Computed values

When CaHfSi$_{2}$O$_{7}$ (space group C2) is calculated with r²SCAN+D3(BJ), the static dielectric constant ε$_{0}$ is 11. Experimentally, CuAlO2 (R-3m) has a static permittivity of 5.5 (single crystal, along c, polarized infrared reflectance). When 2H delafossite CuAlO$_{2}$ is calculated with r2SCAN meta-GGA, the static dielectric constant ε$_{0}$ is 9. When ordered Mg$_{0.2}$Zn$_{0.8}$Se (space group I$\bar{4}$) is calculated with DFT (PBEsol), the static dielectric constant ε$_{0}$ is 10. When CsMg$_{4}$PAs$_{2}$ (space group P4/mmm) ((100) plane strained biaxially by +2%) is calculated with r2SCAN meta-GGA, the static dielectric constant ε$_{0}$ is 13. We ran DFT (PBEsol) on TlNbO3 (space group R3m) and found that its static dielectric constant ε$_{0}$ is 36. We ran r²SCAN+D4 on RbMgTlF4 (space group I4mm) (+2.4% biaxial strain in the (001) plane, other dimensions held) and found that its static dielectric constant ε$_{0}$ is 17. We ran DFT (PBEsol) on ordered In$_{0.5}$Al$_{0.5}$S (space group C2) and found that its static dielectric constant ε$_{0}$ is 21. We ran DFT (PBEsol) on SrHfV$_{2}$O$_{8}$ (space group C2/m) (uniaxial [001] strain of -1.5%) and found that its static dielectric constant ε$_{0}$ is 13. We ran DFT (PBEsol) on KNa4CuO2Se (space group P4/mmm) (-3% uniaxial strain along [001]) and found that its static dielectric constant ε$_{0}$ is 8. We ran DFT (PBEsol) on PNS (space group I2$_{1}$2$_{1}$2$_{1}$) and found that its static dielectric constant ε$_{0}$ is 9. When MgCdZn$_{4}$S$_{6}$ (space group P3m1) is calculated with DFT (PBEsol), the static dielectric constant ε$_{0}$ is 9. We ran r2SCAN meta-GGA on BeCdSe2 (space group P-4m2) (on the lattice of BeZnSe2) and found that its static dielectric constant ε$_{0}$ is 9. We ran DFT (PBEsol) on Be$_{2}$CdSe$_{3}$ (space group Cc) and found that its static dielectric constant ε$_{0}$ is 9. We ran DFT (PBEsol) on RbIF$_{2}$ (space group P6$_{3}$/mmc) and found that its static dielectric constant ε$_{0}$ is 6. When Li$_{3}$PTeSe$_{3}$ (space group Cm) ((100) plane strained biaxially by +0.75%) is calculated with DFT (PBEsol), the static dielectric constant ε$_{0}$ is 10. When Ag$_{2}$GaBTeSe$_{3}$ (space group P1) is calculated with DFT (PBEsol) (remark: doubtful), the static dielectric constant ε$_{0}$ is 13. When unstrained SiC (phase not stated) is measured, the static permittivity is 10 (labelled high frequency). We ran DFT (PBEsol) on 10H-SiC (space group P3m1) (uniaxial [0001] strain of +1%, laterally clamped) and found that its static dielectric constant ε$_{0}$ is 11. When BaSrAlTaO$_{6}$ (space group F$\bar{4}$3m) is calculated with DFT (PBEsol), the static dielectric constant ε$_{0}$ is 24. We ran r2SCAN meta-GGA on Be$_{2}$CuScTe$_{4}$ (space group I$\bar{4}$2m) and found that its static dielectric constant ε$_{0}$ is 10. When FrLuTe$_{2}$ (space group P6$_{3}$/mmc) is calculated with DFT (PBEsol), the static dielectric constant ε$_{0}$ is 14. When Cs$_{2}$PdH$_{4}$ (space group P4$_{2}$/mnm) is calculated with r²SCAN+D3(BJ)-ATM, the static dielectric constant ε$_{0}$ is 6. In experiments on LaTaO4 (monoclinic P21/c), the static permittivity is 21.2 (ceramic, 300 K, infrared reflectivity fit). When LaTaO$_{4}$ (space group I4$_{1}$/a) is calculated with DFT (PBEsol), the static dielectric constant ε$_{0}$ is 17. When KBrF$_{6}$ (space group R$\bar{3}$) (at the lattice parameters of KClF$_{6}$) is calculated with DFT (PBEsol), the static dielectric constant ε$_{0}$ is 9. We ran r2SCAN meta-GGA on NaTlSSe (space group I212121) (remark: doubtful) and found that its static dielectric constant ε$_{0}$ is 11. We ran DFT (PBEsol) on PbZn$_{3}$Se$_{2}$STe (space group Cm) and found that its static dielectric constant ε$_{0}$ is 15. We ran r2SCAN meta-GGA on Mg$_{4}$SSe$_{2}$Te (space group P$\bar{4}$m2) (uniaxial [110] strain of +1.6%) and found that its static dielectric constant ε$_{0}$ is 7. When SrCaZr$_{2}$O$_{6}$ (space group Pmc2$_{1}$) is calculated with DFT (PBEsol), the static dielectric constant ε$_{0}$ is 38. When AgAl3As2Te2 (space group P-4m2) (+1.6% biaxial strain in the (100) plane) is calculated with DFT (PBEsol) (remark: doubtful), the static dielectric constant ε$_{0}$ is 12. When CsInC$_{2}$S$_{6}$ (space group R$\bar{3}$) is calculated with DFT (PBEsol) (remark: doubtful), the static dielectric constant ε$_{0}$ is 12. We ran DFT (PBEsol) on argyrodite Li$_{6}$PO$_{5}$Br and found that its static dielectric constant ε$_{0}$ is 10. When Y$_{2}$C$_{3}$N$_{6}$ (space group C2/m) (+2.4% (001) biaxial strain, out-of-plane dimension fixed) is calculated with DFT (PBEsol), the static dielectric constant ε$_{0}$ is 12. When CsRhTe2 (space group R-3m) is calculated with DFT (PBEsol) (remark: doubtful), the static dielectric constant ε$_{0}$ is 20.